| Crystal | Symmetry | Case | Theory | Remark | Calculated minimum vertical band gap [eV] | measured |
|---|---|---|---|---|---|---|
| WS2 | P63/mmc | sheet, 5 layers | LDA | - | 1.829 | WS2 (P63/mmc): smallest direct gap = 1.97 eV (roughly, as the A exciton's energy, at an unstated temperature, by spectroscopic ellipsometry, on exfoliated multilayer flakes) |
| Al₅PAs₄ (11-20) surface | R3m, #160 | 8.0 Å thick layer | r²SCAN | - | 1.768 | - |
| Mg₂H₂O₃ | P-3m1, #164 | two-dimensional (2D) nanosheet, 2-layer stack | HSE06@PBE | - | 4.310 | - |
| B3 AlSb (110) surface | - | 6.6 Å thick layer | GGA-PBE | doubtful: the gap is so narrow that the bands may be crossed or inverted | 0.471 | bulk AlSb (zincblende, F-43m): smallest direct gap = 2.3 eV (295 K, critical point E0, electroreflectance) |
| LiAgF2 | Pmn21 | (110) surface, 8.5 Å film | HSEsol | - | 3.234 | - |
| BiTaTe4 | Pmn21 | (100) surface, 3.9 Å film | GGA-PBEsol | - | 1.894 | - |
| Ga₅NP₃As | Imm2, #44 | - | r2SCAN+D4 | - | 0.898 | - |
| GeSiO4 | P21 | - | PBE+D3(BJ) | - | 3.829 | - |